ScAl5N6 [C2/m], ε_[010] = +2%, uniaxial | GGA-PBEsol | cell volume per atom: 9 Å^3/atom
La2CdS4 [Fd-3m] | GGA-PBE | cell volume per atom: 29 Å^3/atom
AlGaPAs [Pmc21], at 1 GPa | GFN1-xTB (tight binding) | cell volume per atom: 22 Å^3/atom
AgInP2C2 [P-3m1], at 3 GPa | PET-OMAD-S (machine-learned potential) | cell volume per atom: 14 Å^3/atom
Fe4Co5Pt [Cmmm] | GGA-PBEsol | cell volume per atom: 12 Å^3/atom
ZrNbN2 [P4/mmm] | GGA-PBEsol | cell volume per atom: 11 Å^3/atom
cubic K2Sn2O3, biaxially strained by +0.8% in the (111) plane | WC | cell volume per atom: 21 Å^3/atom [observed: unstrained K2Sn2O3 (R-3m): volume 21.28 Å³/atom (diffraction)]
Cu4SSe [Amm2] | GGA-PBE | cell volume per atom: 18 Å^3/atom
Nb3Te4 [P63/m] | r2SCAN meta-GGA | cell volume per atom: 26 Å^3/atom [observed: volume 25.69 Å³/atom (diffraction)]
TaNb3N4 [R-3m] | PET-MAD-S 1.6 (machine-learned potential) | cell volume per atom: 11 Å^3/atom
WMoTe4 [Cm], at 3 GPa | PET-OMat-S+D3(BJ) (machine-learned potential) | cell volume per atom: 23 Å^3/atom
Pt2Al3 [P-3m1] | PW91 | cell volume per atom: 16 Å^3/atom
Sr2HfTiO6 [Amm2], ε_[010] = -3%, uniaxial | SevenNet-0 (machine-learned potential) | cell volume per atom: 13 Å^3/atom
InAl3Sb4 [Pmm2], biaxially strained by -0.75% in the (100) plane | GGA-PBE | cell volume per atom: 31 Å^3/atom
LuAlHfO5 [Amm2], at 6 GPa | r2SCAN meta-GGA | cell volume per atom: 13 Å^3/atom
Au2ZnSnS4 [I-42m] | GGA-PBE | cell volume per atom: 24 Å^3/atom